With r2SCAN+rVV10, we obtain for CdK₂S₄Sn (No. 121) a computed smallest valence-to-conduction band gap at the same k-point of 2.719 eV.
With GW (G0W0 from r2SCAN), we obtain for AsLiSr (No. 187) a computed smallest valence-to-conduction band gap at the same k-point of 1.744 eV.
Experiment gives Al0.75Ga0.25N (alloy, wurtzite, P63mc) a band gap of 5.25 eV (film, 300 K, deep-UV photoluminescence). Calculations on GaAl3N4 (C2/m) (-3% biaxial strain in the (001) plane) with GGA-PBEsol yield a computed smallest valence-to-conduction band gap at the same k-point of 3.897 eV.
Calculations on Ba₂O₆TaTl (No. 225) with HSE06 hybrid DFT yield a computed smallest valence-to-conduction band gap at the same k-point of 4.306 eV.
With rVV10, we obtain for S₇Se₃Sn₃Ti₂ (No. 156) (remark: doubtful: the gap is so narrow that the bands may be crossed or inverted) a computed smallest valence-to-conduction band gap at the same k-point of 0.247 eV.
Calculations on GeO (Imm2) with r2SCAN+rVV10 yield a computed smallest valence-to-conduction band gap at the same k-point of 2.772 eV.
Calculations on CS2 (C2/c) with HSE06+D3(BJ) yield a computed smallest valence-to-conduction band gap at the same k-point of 3.747 eV.
With HSE06 hybrid DFT, we obtain for CsRb2K2H5 (C2/m) a computed smallest valence-to-conduction band gap at the same k-point of 3.831 eV.